Simulation summary

* strontium bismuth niobium oxide SrBiNbO5 [P4/mmm, No. 123]: DFT-r2SCAN average volume per atom 16.1 Å^3/atom
* lanthanum hafnium oxide La2HfO5 [Pnma, No. 62]: DFT-r2SCAN average volume per atom 16.4 Å^3/atom
* chalcopyrite AgGaS2 [I-42d], (102) surface: DFT-r2SCAN surface energy per unit area 0.50 J m⁻²
* Ag5B2F12 [P-1, No. 2]: DFT-HSE06 theoretical electronic band gap 2.02 eV
* silver boride Ag3B2 [P-3, No. 147]: DFT-r2SCAN formation energy from the elements 0.09 eV atom⁻¹
* PdPtZn2 intermetallic [P4/mmm, No. 123]: DFT-r2SCAN formation energy from the elements -0.62 eV atom⁻¹
* neodymium titanium telluride NdTiTe3 [C2/m, No. 12]: HSE06+D3 (remark: 4f levels left out) theoretical electronic band gap 0.00 eV
* CuIn2LiTe5Zn [P1, No. 1], reaction: uptake_O2: the RPA on a reaction (on r2SCAN's orbitals) energy released by reactive uptake of O2 in the random-phase approximation 5.02 eV per molecule
* strontium aluminum sulfide Sr2AlS3 [Pc, No. 7]: DFT-r2SCAN formation energy from the elements -1.96 eV atom⁻¹
* Lu2Co15Ru2 intermetallic [P6_3/mmc, No. 194]: DFT-r2SCAN average volume per atom 12.7 Å^3/atom
* WFe7C [I-4m2]: DFT-r2SCAN site magnetic moment (max.) 3.10 μ_B, magnetization 1.79 T, absolute value of the spin polarization at EF 41 %, energy by which FM order is favored over the best competing order 83 meV per magnetic atom
* BaLaV2O6 [P2]: r2SCAN+U formation energy from the elements -3.09 eV atom⁻¹
* Cu4ZnO3 [P21/c]: DFT-r2SCAN magnetic moment 0.00 μ_B/atom
* strontium lanthanum niobium arsenide Sr2La2NbAs5 [Pmc2_1, No. 26], no spin: DFT-r2SCAN theoretical electronic band gap 0.18 eV
* NbO4Si [P2_1, No. 4]: DFT-r2SCAN formation energy from the elements -2.87 eV atom⁻¹
* Be2C [Fm-3m]: r2SCAN+rVV10 average volume per atom 6.7 Å^3/atom; vs measured: volume 6.77 Å³/atom (diffraction)
* Li4S4Se [C2/m, No. 12]: HSEsol theoretical Eg (direct) 2.40 eV, mass density 1.92 g/cm3, energy relative to competing phases 117 meV atom⁻¹
* BaFS2Sb [Pnma, No. 62]: HSE06+D3 average volume per atom 23.7 Å^3/atom
* copper ruthenium oxide Cu5RuO4 [P-1, No. 2]: DFT-r2SCAN magnetic moment 0.01 μ_B/atom
* CO6PtSn [P6_3mc, No. 186]: r2SCAN+rVV10 magnetic moment 0.00 μ_B/atom
* silver gold selenide AgAuSe [Cmme, No. 67]: DFT-r2SCAN formation energy from the elements -0.07 eV atom⁻¹
* zinc aluminum chromium nitride Zn3AlCrN4 [P3m1, No. 156]: DFT-r2SCAN average volume per atom 10.7 Å^3/atom
* titanium iridium oxide TiIrO4 [Cmmm, No. 65]: DFT-r2SCAN (remark: the magnetic order is undecided) site magnetic moment (max.) 0.19 μ_B, magnetization 0.01 T, absolute value of the spin polarization at EF 0.00 %, energy by which FM order is favored over the best competing order -2 meV per magnetic atom
* cesium strontium iodide CsSrI3 [Pnma, No. 62]: diffusion Monte Carlo on cohesion (with LDA's fixed nodes, against r2SCAN) DMC correction to the cohesive energy 0.10 eV atom⁻¹